DFT results

1. YScAlN$_{3}$ (space group P3m1, No. 156), -3% (0001) biaxial strain: HSEsol calculated band gap 1.1 eV
2. Sc$_{3}$GaN$_{4}$ (space group Cm, No. 8): DFT-PBEsol bulk modulus 157 GPa
3. MoVC$_{2}$ (space group P$\bar{3}$m1, No. 164): DFT-r2SCAN resistivity from phonons at 300 K (in the basal plane) 46.17 μΩ cm, resistivity from phonons at 300 K (along c) 44.66 μΩ cm, electron-phonon coupling constant λ 1.032, electrons' mean free path at 300 K 1.824 nm
4. HfSiC$_{2}$ (space group R3m, No. 160): GW (G0W0@PBE) calculated band gap 1.6 eV
5. ZrIrSi$_{3}$ (space group I4mm, No. 107): DFT-PBEsol (remark: without LO-TO splitting) highest zone-center phonon frequency 483 cm⁻¹
6. AuInBi (space group P4/nmm, No. 129): rSCAN (remark: doubtful) density of states within about 0.2 eV of the Fermi level 0.392 states/eV per atom
7. alpha-molybdenum diboride: DFT-PBEsol bulk modulus 320 GPa [expt.: bulk modulus 317 GPa (powder, synchrotron XRD in a diamond anvil cell to 32.1 GPa)]
8. titanium (space group P6/mmm, No. 191), 6 GPa: MEAM (force field) lowest optical phonon at the zone centre (negative if imaginary) 65.38 cm⁻¹
9. Nb$_{2}$AlC MAX phase (space group P6$_{3}$/mmc, No. 194), 6 GPa: DFT-PBE density of states within about 0.2 eV of the Fermi level 0.386 states/eV per atom
10. beryllium difluoride (space group Fm$\bar{3}$m, No. 225): DFT-PBE calculated smallest direct gap 7.628 eV
11. AlB2N2P (space group P3m1), -2% biaxial strain in the (0001) plane: HSEsol calculated band gap 0.3 eV
12. BeZnS$_{2}$ (space group P$\bar{4}$m2, No. 115), ε_[100] = -0.5%, uniaxial: PBEsol on HSE06 bands + spin-orbit coupling electron mobility at 300 K (mean over directions) 155.9 cm²/(V s), electron mobility at 300 K (along the stress) 126.2 cm²/(V s), electron mobility at 300 K (across the stress, on average) 170.8 cm²/(V s), hole mobility at 300 K (mean over directions) 93.76 cm²/(V s), hole mobility at 300 K (along the stress) 146.0 cm²/(V s), hole mobility at 300 K (across the stress, on average) 67.63 cm²/(V s)
13. VTaSi$_{2}$ (space group P$\bar{6}$m2, No. 187): DFT-r2SCAN (remark: doubtful) net magnetic moment 0.2 μB per atom
14. Ca$_{3}$Pb (space group Pm$\bar{3}$m, No. 221): WC calculated band gap 0.0 eV
15. GaBNP (space group P3m1, No. 156): DFT-PBE hole mass (harmonic mean over directions) 0.385 m_e
16. AgNiAl3 (space group P3m1): LDA (VWN) calculated band gap 0.0 eV
17. hexagonal diamond elemental silicon: GW (G0W0@LDA) calculated smallest direct gap 1.610 eV [expt.: Si (Fd-3m): smallest direct gap 3.5 eV (298 K, at zone centre)]
18. zinc-blende InP (space group F-43m), +1.5% biaxial strain in the (111) plane, other dimensions held: HSE06@PBE calculated smallest direct gap 1.095 eV [expt.: unstrained InP (cubic (-43m), F-43m): band gap 1.35 eV]
19. rutile SnO2 (space group P42/mnm), -1.6% biaxial strain in the (001) plane: DFT-PBEsol mean electron effective mass 0.18 electron masses [expt.: unstrained SnO2 (P42/mnm): electron mass 0.3 m_e (density-of-states)]
20. WTa$_{3}$ (space group P4/mmm, No. 123): MACE-MPA-0 (machine-learned potential) volume 18 Å³ per atom
21. LaRuGa (space group P4/nmm, No. 129): DFT-r2SCAN formation energy -0.6 eV per atom
22. sodium monoxide (space group Fm$\bar{3}$m, No. 225): DFT-PBEsol (remark: without LO-TO splitting) highest zone-center phonon frequency 281 cm⁻¹
23. ScAlGaN3 (space group P3m1): PET-OMAD-S (machine-learned potential) volume 10 Å³ per atom
24. rock salt tin monoarsenide (space group Fm$\bar{3}$m, No. 225): DFT-r2SCAN resistivity at 300 K 9 μΩ cm [expt.: resistivity 50 μΩ cm (298 K)]
25. ZnO (space group F-43m), +3% biaxial strain in the (111) plane: PBE+D3 volume 13 Å³ per atom [expt.: unstrained ZnO (P63mc): volume 11.90 Å³/atom (298 K, diffraction)]
26. ZnSiN2 (space group P3m1): PBEsol+U calculated smallest direct gap 1.131 eV
27. Ti$_{2}$InB (space group P6$_{3}$/mmc, No. 194): MACE-MPA-0 (machine-learned potential) shear modulus (Hill average) 55.78 GPa, Young's modulus (Hill average) 145.8 GPa, elastic constant C11 192.1 GPa, elastic constant C12 96.87 GPa, elastic constant C13 85.16 GPa, elastic constant C33 215.0 GPa
28. cubic diamond (carbon): DFT-HSE06 calculated band gap 5.3 eV [expt.: band gap 5.47 eV (diamond)]
29. ScCuS$_{2}$ (space group P3m1, No. 156): DFT (LDA) formation energy -1.5 eV per atom
30. Nb$_{2}$TaCN$_{2}$ (space group P3m1, No. 156): DFT-PBEsol formation energy -1.0 eV per atom
31. rutile germanium(IV) oxide, 6 GPa: PET-MAD-S 1.6 (machine-learned potential) volume 9 Å³ per atom [expt.: GeO2 (P42/mnm) at ambient pressure: volume 9.20 Å³/atom (diffraction)]
32. CuRh (space group P4/mmm, No. 123): DFT (LDA) density of states within about 0.4 eV of the Fermi level 1.438 states/eV per atom